First-principles data

theta-Al2O3 [C2/m]
functional: PET-OMAD-S (machine-learned potential)
remark: without LO-TO splitting
highest zone-center phonon: 811 cm-1
observed: Al2O3 (corundum, R-3c): highest zone-centre phonon 751 cm⁻¹ (ceramic, Raman backscattering)

C₄Nb₃Ta₂Ti₃ [P3m1]
functional: DFT (PBEsol)
volume: 13.3 Å³/atom

IrO₃Ru [R3c]
functional: DFT (PBE)
density: 10.33 g/cm³
mean distance to the nearest neighbour: 2.058 Å
lattice constant a: 5.350 Å
lattice constant c: 13.28 Å
mean distance from the Ir site to its 6 nearest neighbours: 2.088 Å

NbO₄V [Pmma], +3% strain along [010], no Poisson relaxation
functional: DFT (PBE)
density of states within about 0.4 eV of the Fermi level: 0.416 states/eV per atom
spin polarisation near the Fermi level: 51.94 %
largest spin moment on one atom: 1.085 μB
energy relative to the unstrained cell: 11.35 meV/atom
uniaxial stress, positive in tension: 6.409 GPa